In the lab, BaZrO3 (Pm-3m) shows a Young's modulus of 240.5 GPa (polycrystal, 96% dense, 298 K). In the lab, BaZrO3 (cubic perovskite, Pm-3m) shows a shear modulus of 103 GPa. Calculations on BZO (R-3, rhombohedral) with DFT (r2SCAN) yield a shear modulus of 42 GPa and an elastic modulus (E) of 113 GPa. Calculations on the (1 1 2) Pd1 Si1 Zr1 surface (Pnma, orthorhombic) with DFT-PBEsol yield a surface energy σ of 2.2 J m-2. Calculations on Ba1 O6 Te1 Zr1 (P-31c, trigonal) with an estimate of Ce³⁺'s light (PBEsol ΔSCF and a learned potential's force constants) yield an estimated Stokes shift of the Ce³⁺ emission of 0.42 eV and an estimated bandwidth of each component of the Ce³⁺ emission doublet at 300 K of 286 meV. With DFT (r2SCAN), we obtain for Cu1 S2 Y1 (P3m1, trigonal) a shear modulus of 37 GPa and an elastic modulus (E) of 97 GPa.